First-principles data

Hf<sub>2</sub>O<sub>6</sub>Zr (I4/mmm) by PBEsol (remark: doubtful) → hole mass (harmonic mean over directions) 0.706 m_e
VOF3 (P21/c), +0.75% biaxial strain in the (010) plane by PBE+D3(BJ) → energy relative to the unstrained cell -0.141 meV/atom, mean in-plane stress, positive in tension 0.288 GPa
ZrO2 (P42/nmc), at 2 GPa by MACE-MPA-0+D3(BJ) (machine-learned potential) (remark: without LO-TO splitting) → top optical phonon 620 cm⁻¹ [expt.: ZrO2 (tetragonal, P42/nmc) at ambient pressure: highest zone-centre phonon 648 cm⁻¹ (powder, Raman spectroscopy)]
ZnSnO2 (Imma), at 6 GPa by r2SCAN → volume 14.8 Å³ per atom
Co<sub>3</sub>FeNi (Cm), -0.75% biaxial strain in the (001) plane by EAM (force field) → volume 11.1 Å³ per atom
MgO<sub>2</sub>Zn (P4/mmm), +1.5% biaxial strain in the (001) plane by PBEsol → calculated band gap 1.35 eV [expt.: MgO2Zn (alloy, P63mc): band gap 4.5 eV (film)]
GeSi<sub>7</sub>Sn<sub>2</sub> (Cm), -1% biaxial strain in the (010) plane by GFN1-xTB (tight binding) → volume 23.5 Å³ per atom
AlFePt<sub>2</sub> (P4/mmm) by PBE → net moment 0.75 μB per atom
GeO<sub>6</sub>Si<sub>2</sub> (C222), +3% uniaxial strain along [001], other dimensions held by PBEsol → mean electron mass 0.53 electron masses
3R-tungsten(IV) sulfide (R3m), -1.5% biaxial strain in the (0001) plane by PBE+D3(BJ) → hole mass (harmonic mean over directions) 0.691 m_e, energy relative to the unstrained cell 7.805 meV/atom, mean in-plane stress, positive in tension -4.792 GPa [expt.: WS2 (single layer, P63/mmc): hole mass 0.39 m_e (monolayer, film, 300 K, parabolic fit of ARPES bands)]
B<sub>2</sub>NP (P-3m1) by PBEsol → density of states within about 0.2 eV of the Fermi level 0.276 states/eV per atom, mean Fermi velocity 9.977 10⁵ m/s
AlAs<sub>4</sub>Ga<sub>2</sub>In (Cm) by HSE06@PBE → calculated band gap 1.11 eV
In<sub>3</sub>N<sub>4</sub>Sc (Pm) by PET-OMat-S (machine-learned potential) → volume 15.7 Å³ per atom
cadmium dichloride (CdCl<sub>2</sub>) (Pnnm) by PBEsol (remark: without LO-TO splitting) → top optical phonon 275 cm⁻¹
Ca3SSe2 (P-6m2), P-6m2 order with 38% unlike pairs by HSE06@PBE → calculated band gap 3.31 eV
WVS2Te2 (P-6m2) by LDA → net moment 0.08 μB per atom
Si<sub>2</sub>TiW (Pmm2), +1% biaxial strain in the (001) plane by r2SCAN → lattice constant a 3.097 Å, lattice constant b 4.052 Å, lattice constant c 4.682 Å, density 8.137 g/cm³, mean distance to the nearest neighbour 2.617 Å, shortest distance from Ti to its first shell of neighbours 2.637 Å
HfO<sub>6</sub>PbSnSr (Pmmm) by vdW-DF-cx → calculated smallest direct gap 3.476 eV
bismuth iron oxide (BiFeO<sub>3</sub>) (R3c), spins alternating (0001) planes by PBE → largest spin moment on one atom 3.609 μB [expt.: BiFeO3 (perovskite, R3c): ordered moment 3.7 μB (for Fe, neutron diffraction)]
Al<sub>2</sub>As<sub>3</sub>In (I-4m2) by GFN1-xTB (tight binding) (remark: doubtful: it relaxed to a cell whose proportions differ from the given one's by over 8%) → volume 23.0 Å³ per atom
ScYO3 (R-3c), at 5 GPa by PBE → change in volume -4.090 %
HfS<sub>8</sub>Sn<sub>3</sub> (R-3m), +1% biaxial strain in the (0001) plane by r2SCAN (remark: doubtful) → hole mass (harmonic mean over directions) 1.038 m_e
strontium nitride chloride (Sr<sub>2</sub>NCl) (R-3m), -3% biaxial strain in the (0001) plane by LAK → volume 22.5 Å³ per atom [expt.: unstrained Sr2NCl (R-3m): volume 22.81 Å³/atom (diffraction)]
Cd<sub>2</sub>OS (P4/mmm) by r2SCAN → calculated smallest direct gap 1.641 eV
Al2AsBi (P3m1) by PET-OMat-S (machine-learned potential) (remark: without LO-TO splitting) → top optical phonon 329 cm⁻¹
AlGa<sub>2</sub>In<sub>3</sub>N<sub>6</sub> (P3m1) by GFN1-xTB (tight binding) → lowest optical phonon at the zone centre (negative if imaginary) 39.59 cm⁻¹
AlIn<sub>3</sub>O<sub>6</sub> (R3) by PBEsol (remark: without LO-TO splitting) → top optical phonon 627 cm⁻¹
Mo2SSe3 (P3m1) by vdW-DF-cx → volume 19.8 Å³ per atom
Ru (Fm-3m) by LAK → elastic constant C44 219.2 GPa, Poisson's ratio (Hill average) 0.254, longitudinal speed of sound in a polycrystal 6.484 km/s, transverse speed of sound in a polycrystal 3.725 km/s, elastic Debye temperature 509.3 K [expt.: Ru (hcp, P63/mmc): Poisson's ratio 0.25 (298 K, annealed), longitudinal speed of sound 6530 m/s (293 K), transverse speed of sound 3740 m/s; Ru (hexagonal, P63/mmc): Debye temperature 600 K]
In2PAs (P-4m2), -0.8% biaxial strain in the (110) plane by GFN1-xTB (tight binding) → energy relative to the unstrained cell 0.644 meV/atom, mean in-plane stress, positive in tension -0.480 GPa
Ba<sub>2</sub>InNiO<sub>5</sub> (Fmmm) by PBE+U → net moment 0.11 μB per atom
AlInO<sub>3</sub> (R3c) by SevenNet-l3i5 (machine-learned potential) (remark: without LO-TO splitting) → top optical phonon 669 cm⁻¹